Calculated properties

* magnesium zinc oxide (Mg$_{2}$ZnO$_{3}$) in No. 139, ε$_{biax}$ = +0.75% in the (001) plane: rigid-ion Morse (force field) volume 9.5 Å³/atom
* calcium magnesium tungsten oxide (Ca$_{2}$MgWO$_{6}$) in No. 225: r2SCAN meta-GGA volume 11.8 Å³/atom; vs experiment: Ca2MgWO6 (P21/c): volume = 11.60 Å³/atom (293 K, diffraction)
* gallium phosphide (GaP): DFT (PBEsol) volume 20.1 Å³/atom; vs experiment: volume = 20.24 Å³/atom (diffraction)
* Na3As-type Na$_{3}$Sb, ε$_{biax}$ = -2% in the (0001) plane: r2SCAN meta-GGA volume 27.9 Å³/atom; vs experiment: unstrained Na3Sb (P63/mmc): volume = 29.48 Å³/atom (diffraction)
* 2H-SnS2 in P-3m1: r2SCAN+D3(BJ) volume 23.0 Å³/atom
* Cd$_{2}$SnSSe$_{2}$ in No. 107: DFT (PBEsol) volume 22.8 Å³/atom
* B6P in R-3m, -1.2% biaxial strain in the (0001) plane: r2SCAN meta-GGA volume 8.5 Å³/atom
* thallium hydride (TlH$_{3}$) in No. 221: PET-OMat-S (machine-learned potential) volume 15.2 Å³/atom
* Ta-Ru-Ti compound Ta$_{3}$Ru$_{2}$Ti in No. 123: DFT (PBEsol) volume 15.9 Å³/atom
* matlockite-type SrFBr in No. 129: DFT (PBEsol) volume 21.3 Å³/atom
* Ni-Pt-Cu compound NiPtCu$_{2}$ in No. 139: optB88-vdW volume 12.7 Å³/atom
* sodium chloride (NaCl): DFT (PBEsol) volume 21.9 Å³/atom; vs experiment: volume = 22.19 Å³/atom (diffraction)
* rock salt LaS in No. 225, ε$_{biax}$ = -2.4% in the (001) plane: r2SCAN meta-GGA volume 24.5 Å³/atom; vs experiment: unstrained LaS (Fm-3m): volume = 25.08 Å³/atom (diffraction)
* aluminum scandium indium nitride (AlScIn$_{2}$N$_{4}$) in No. 119: r2SCAN meta-GGA volume 11.4 Å³/atom
* L12 ScGa3 in Pm-3m, -0.75% biaxial strain in the (111) plane: r2SCAN meta-GGA volume 16.8 Å³/atom; vs experiment: unstrained ScGa3 (Pm-3m): volume = 17.17 Å³/atom (diffraction)
* BeZnSeTe in No. 156: PET-OMat-S+D3(BJ) (machine-learned potential) volume 22.2 Å³/atom